At the DFT (PBEsol) level, FeGe (space group Pm-3m) (remark: doubtful) shows a density of states within about 0.4 eV of the Fermi level of 0.607 states/eV per atom.

According to TASK, InAl5As3P3 (space group P3m1) has a calculated band gap of 1.51 eV.

At the r2SCAN meta-GGA level, La4Hg3Ga (space group R-3m) shows a volume of 29.0 Å³ per atom.

According to r2SCAN meta-GGA, Ba2HfS2Te2 (space group I4/mmm) has a lowest optical phonon at the zone centre (negative if imaginary) of 51.51 cm⁻¹.

At the DFT (PBEsol) level, hexagonal CdSe ((0001) biaxial strain, ε = -0.5%) shows a lowest optical phonon at the zone centre (negative if imaginary) of 32.58 cm⁻¹, a mean lattice thermal conductivity at 300 K of 7.479 W/(m K), a lattice thermal conductivity across the c axis at 300 K of 7.074 W/(m K), a lattice thermal conductivity along the c axis at 300 K of 8.289 W/(m K) and a mean lattice thermal conductivity at 300 K with a single isotope of each element of 7.675 W/(m K). In experiments on unstrained CdSe (P63mc), the thermal conductivity is 9 W/(m K) (295 K). In experiments on unstrained CdSe (hexagonal, point group 6mm, P63mc), the thermal conductivity is 6.2 W/(m K) (single crystal, in the basal plane, 293 K) and the thermal conductivity is 6.9 W/(m K) (single crystal, along c, 293 K).

At the HSE06 hybrid DFT level, LaPd2Au (space group P4/mmm) shows a volume of 19.5 Å³ per atom.

At the optPBE-vdW level, AgZn2AlTe4 (space group I-42m) (remark: without LO-TO splitting) shows a top optical phonon of 295 cm⁻¹.

At the PET-OMAD-S (machine-learned potential) level, AuGeSiP3 (space group Cm) shows a volume of 19.6 Å³ per atom.

At the PET-MAD-S 1.6 (machine-learned potential) level, In4AlP5 (space group Imm2) shows an elastic Debye temperature of 316.0 K.

At the r2SCAN-L level, NiSbSe (space group Pmn2_1) (using the CuSbSe cell parameters) shows a density of states within about 0.2 eV of the Fermi level of 0.651 states/eV per atom.

At the DFT-LDA level, GeGaSbSe (space group P3m1) shows a bulk modulus of 34 GPa.

At the PET-MAD-S 1.6 (machine-learned potential) level, Ti2AgCu (space group P4mm) shows a shear modulus (Hill average) of 53.24 GPa, a Young's modulus (Hill average) of 138.8 GPa, an elastic constant C11 of 157.0 GPa, an elastic constant C12 of 109.5 GPa, an elastic constant C13 of 95.92 GPa and an elastic constant C33 of 146.0 GPa.

According to MS0, Fr2PIBr4 (space group I4mm) has an energy of formation of -1.13 eV per atom.

According to HSE06 hybrid DFT, B5P3NSb (space group R3m) has a calculated band gap of 0.00 eV.

According to PET-MAD-S 1.6+D3(BJ) (machine-learned potential), TiSn2C3 (space group P6_3mc) has a shear modulus (Hill average) of 70.88 GPa, a Young's modulus (Hill average) of 183.4 GPa, an elastic constant C11 of 263.3 GPa, an elastic constant C12 of 111.2 GPa, an elastic constant C13 of 79.99 GPa and an elastic constant C33 of 265.5 GPa.

At the r2SCAN meta-GGA level, In6P3Sb2As (space group C2/m) shows a volume of 23.5 Å³ per atom.

At the HSE06 hybrid DFT level, NaMoTl2F6 (space group Fm-3m) shows a volume of 16.5 Å³ per atom. In the lab, it shows a volume of 16.17 Å³/atom (diffraction).

According to r2SCAN meta-GGA, B2 CoAl (space group Pm-3m) ((111) biaxial strain, ε = +1%) has a lowest optical phonon at the zone centre (negative if imaginary) of 331.8 cm⁻¹.

According to SevenNet-0 (machine-learned potential), ZrV2Mo3 (space group P2/m) has a highest zone-centre vibration of the computed cell of 238.7 cm⁻¹.

At the DFT (PBEsol) level, CePdP (space group P63/mmc) shows a volume of 19.3 Å³ per atom.

According to MACE-MPA-0 (machine-learned potential), ScZrRuAu (space group P4mm) (remark: without LO-TO splitting) has a top optical phonon of 228 cm⁻¹.

According to r2SCAN meta-GGA, Li4Mg2Cd2BiSb3 (space group Fmm2) has a mean distance from Sb to its 8 nearest neighbours of 2.890 Å.

According to r2SCAN meta-GGA, RbIrS2 (space group R-3m) has a calculated smallest direct gap of 1.663 eV.

At the DFT (PBEsol) level, YScIn2N4 (space group P4/mmm) (+3.6% biaxial (001) strain at constant perpendicular cell length) (remark: doubtful) shows a lowest optical phonon at the zone centre (negative if imaginary) of -190.2 cm⁻¹.

According to PET-OMat-S (machine-learned potential), ordered Hf0.5Ti0.5Ge2 (space group Amm2) (+2.4% biaxial (001) strain at constant perpendicular cell length) has a lowest optical phonon at the zone centre (negative if imaginary) of 79.62 cm⁻¹.

At the DFT (PBEsol) level, fluorite-type PtSn2 (space group Fm-3m) (+1% biaxial strain in the (111) plane) shows a density of states within about 0.2 eV of the Fermi level of 0.355 states/eV per atom, a mean Fermi velocity of 8.673 10⁵ m/s, an energy relative to the unstrained cell of 1.912 meV/atom and a mean in-plane stress, positive in tension of 1.403 GPa.

According to RPA@r2SCAN, CdIn2GeO6 (space group R3) has an energy of formation of -1.73 eV per atom.

At the EV93 level, Cr5Al (space group P4/mmm) (remark: doubtful) shows a density of states within about 0.2 eV of the Fermi level of 0.166 states/eV per atom, a spin polarisation near the Fermi level of -58.75 % and a largest spin moment on one atom of 2.252 μB.

At the DFT (PBEsol) level, ordered In0.25Ga0.25Al0.5P0.5Sb0.5 (space group Pm) shows a longitudinal speed of sound in a polycrystal of 4.883 km/s, a transverse speed of sound in a polycrystal of 2.695 km/s and an elastic Debye temperature of 303.5 K.

According to HSE06 hybrid DFT, Na3AuO (space group Pm-3m) ((001) biaxial strain, ε = +2%) has a calculated band gap of 1.76 eV.

According to rVV10, YPSe4 (space group P-1) (remark: without LO-TO splitting) has a top optical phonon of 430 cm⁻¹.

At the GFN1-xTB (tight binding) level, Al4NPAs2 (space group P-4m2) shows an elastic constant C44 of 29.04 GPa, a Poisson's ratio (Hill average) of 0.318, a Vickers hardness (empirical estimate) of 4.212 GPa, a longitudinal speed of sound in a polycrystal of 5.579 km/s, a transverse speed of sound in a polycrystal of 2.882 km/s and an elastic Debye temperature of 361.9 K.